r2SCAN+rVV10 predicts that a BaCuN(001) slab in C2/c has a work function of 2.2 eV.
r2SCAN gives SrLaTiN3 in C2/c a shear modulus of 50 GPa and a Young's modulus of 129 GPa.
r2SCAN+rVV10 gives the (001) surface of BaLaRhPd in Pmmn a surface energy of 0.4 J/m2.
r2SCAN gives a Ca7AgZn8O16(012) slab in Pm a surface energy of 1.1 J/m2.
HSE06 gives Sr3MoO6 in P21/c a calculated band gap of 3.8 eV.
vdW-DF-cx predicts that SrBi2Se4 in R-3m has an energy of formation of -0.8 eV/atom.
r2SCAN+rVV10 gives Cs3KAu4 in P4/mmm a volume of 35 Å³/atom.
r2SCAN predicts that CoNi3GaGe3 in R3 has a shear modulus of 63 GPa and a Young's modulus of 166 GPa.
HSE06 gives uranium(VI) oxide in Pm-3m a calculated least direct gap of 3.59 eV. Measurements on UO3 (P21) find a band gap of 2.17 eV (experimental value quoted from Idriss).
r2SCAN predicts that a Sc2InGa2(211) slab in P4/mbm has a work function of 4.2 eV.
DD-r2SCANH predicts that Li2CaMgAl2N4 in Pc has a calculated band gap of 5.3 eV.
r2SCAN+rVV10 gives Ca2La12PtTe13 in R-3 an energy of formation of -1.8 eV/atom.
r2SCAN+rVV10 gives Er5Rh2Te2 in Cmce (remark: 4f moments left out; the magnetic order is undecided) a largest atomic moment of 0.05 μB, a magnetisation of 0.04 T and a size of the spin polarisation at Fermi level of 11 %.
r2SCAN gives Co4PtB3 in I4/mcm a largest atomic moment of 1.43 μB, a magnetisation of 0.00 T, a size of the spin polarisation at Fermi level of 0.00 % and a lead of parallel spins over the best other order of -22.5 meV per magnetic atom.
r2SCAN gives a Rb2KBiO3(110) slab in P213 an ionization energy of 3.9 eV.
r2SCAN gives a Ta3SiC(130) slab in Cmcm a surface energy of 1.9 J/m2.